DFT results

tetragonal ordered GaTe0.5S0.5 in No. 123, P = 1 GPa
functional: PBEsol
average volume per atom: 20.9 Å3/atom

SnGeSi2O8 in Immm, at 3 GPa
functional: PET-OMAD-S (machine-learned potential)
average volume per atom: 9.2 Å3/atom

cubic ordered Mg0.5Cd0.5 in No. 227
functional: PBE
average volume per atom: 21.3 Å3/atom
observed: Mg0.5Cd0.5 (Pmma): volume 21.31 Å³/atom (diffraction)

orthorhombic NiYGe3 in No. 65
functional: PBEsol
average volume per atom: 17.5 Å3/atom

hexagonal Pd5La in No. 191
functional: PBEsol
average volume per atom: 17.9 Å3/atom
observed: volume 17.97 Å³/atom (diffraction)

tetragonal BiMgLaSb in No. 129
functional: PET-OMat-S (machine-learned potential)
average volume per atom: 29.1 Å3/atom

cubic Mg3CTe in No. 221
functional: PET-OMat-S (machine-learned potential)
average volume per atom: 18.2 Å3/atom

monoclinic ordered In0.75Al0.25N in No. 8
functional: PBEsol
average volume per atom: 14.1 Å3/atom

rhombohedral ordered CdS0.5Se0.5 in No. 160, biaxial ε∥ = +3%, (0001) plane
functional: PBEsol
average volume per atom: 27.1 Å3/atom

wurtzite GaP in No. 186
functional: PBEsol
average volume per atom: 20.1 Å3/atom
observed: GaP (F-43m): volume 20.24 Å³/atom (diffraction)

VNbO4 in Cmmm, -1% biaxial strain in the (010) plane
functional: SevenNet-l3i5 (machine-learned potential)
average volume per atom: 11.5 Å3/atom

rhombohedral BiCuS2 in No. 166
functional: r2SCAN
average volume per atom: 19.8 Å3/atom
observed: BiCuS2 (Pnma): volume 21.85 Å³/atom (diffraction)

Cs2ClBr in P4mm
functional: PBE
average volume per atom: 39.6 Å3/atom

BiSbTe in P3m1, +1.5% uniaxial strain along [1-100]
functional: PET-MAD-S 1.6 (machine-learned potential)
average volume per atom: 34.5 Å3/atom

monoclinic ordered Sc0.6In0.4N in No. 12, +0.5% [001] uniaxial strain
functional: PBE
average volume per atom: 12.3 Å3/atom

orthorhombic AuAsSn2O6 in No. 25
functional: MACE-MPA-0 (machine-learned potential)
average volume per atom: 13.7 Å3/atom

rhombohedral Ir3RuO8 in No. 148, biaxial ε∥ = -0.8%, (0001) plane
functional: MACE-MPA-0 (machine-learned potential)
average volume per atom: 10.1 Å3/atom

TiPtS4 in P2/m
functional: MACE-MPA-0+D3(BJ) (machine-learned potential)
average volume per atom: 18.8 Å3/atom

trigonal AgLi in No. 156
functional: PBE
average volume per atom: 17.6 Å3/atom
observed: AgLi (Pm-3m): volume 15.90 Å³/atom (diffraction)

trigonal NbSiC2 in No. 156
functional: PET-OMat-S (machine-learned potential)
average volume per atom: 12.4 Å3/atom

orthorhombic GeSc2SeTe3 in No. 44
functional: PBE
average volume per atom: 28.2 Å3/atom

SnSi5C4Ge2 in P3m1, +1.5% biaxial strain in the (10-10) plane
functional: PBE
average volume per atom: 15.0 Å3/atom

orthorhombic In2W2PC in No. 38
functional: PBE+D3(BJ)
average volume per atom: 16.6 Å3/atom

4H-SiC in P63mc, at 15 GPa
functional: PBE+D3(BJ)
average volume per atom: 9.7 Å3/atom
observed: SiC (R3m) at ambient pressure: volume 10.34 Å³/atom (diffraction)